Simulation summary

r2SCAN+rVV10 predicts that Mg5O(OH)8 in P-3m1 has a volume of 8.0 Å³ per atom.
r²SCAN gives Ca2Pd3Ga in No. 166 a volume of 18.7 Å³ per atom.
r²SCAN predicts that NaSrB5O9 in No. 14 has a volume of 10.9 Å³ per atom.
r²SCAN gives Ta4WRh in No. 123 a volume of 16.9 Å³ per atom.
r2SCAN+rVV10 predicts that Rb2LiNbTe4 in Fddd has a volume of 37.9 Å³ per atom.
r²SCAN predicts that LaNi5P3 in No. 63 has a volume of 13.4 Å³ per atom. When it is measured, the volume is 13.62 Å³/atom (diffraction).
r2SCAN+rVV10 gives Rb2CePa2Te6 in No. 12 a volume of 41.6 Å³ per atom.
r2SCAN+U gives MgPaPuO6 in No. 163 a volume of 13.4 Å³ per atom.
r²SCAN gives CaMg14Ti in No. 187 a volume of 23.3 Å³ per atom.
r²SCAN gives Y3Rh9Sn3P2 in No. 189 a volume of 16.8 Å³ per atom.
r²SCAN predicts that Nb12Al3Sn in No. 47 has a volume of 17.7 Å³ per atom.
r²SCAN gives Ca2Co3Ga9 in No. 15 a volume of 15.7 Å³ per atom.
r2SCAN+rVV10 predicts that KLi2PaBr8 in No. 12 has a volume of 33.4 Å³ per atom.
r²SCAN gives MgAl5S8 in No. 216 a volume of 18.4 Å³ per atom.
r²SCAN predicts that Sc10In3Bi3 in No. 189 has a volume of 24.1 Å³ per atom.
r2SCAN+rVV10 gives SrNbP in No. 129 a volume of 26.0 Å³ per atom.
r2SCAN+U predicts that Sr5FeMo4O15 in No. 1 has a volume of 12.7 Å³ per atom.
r²SCAN gives CdCrSnS4 in No. 74 a volume of 21.6 Å³ per atom.
r²SCAN predicts that LiPaSeS2 in No. 11 has a volume of 22.9 Å³ per atom.
r²SCAN predicts that CsWAsO6 in Ima2 has a volume of 13.7 Å³ per atom.
r²SCAN gives Rb4NpO5 in No. 79 a volume of 20.7 Å³ per atom.
r2SCAN+rVV10 gives C18H4F10O6 in No. 41 a volume of 11.2 Å³ per atom.
r²SCAN predicts that ScCuZn11 in No. 12 has a volume of 14.4 Å³ per atom.
r²SCAN gives K3LiRhO4 in No. 15 a volume of 16.1 Å³ per atom.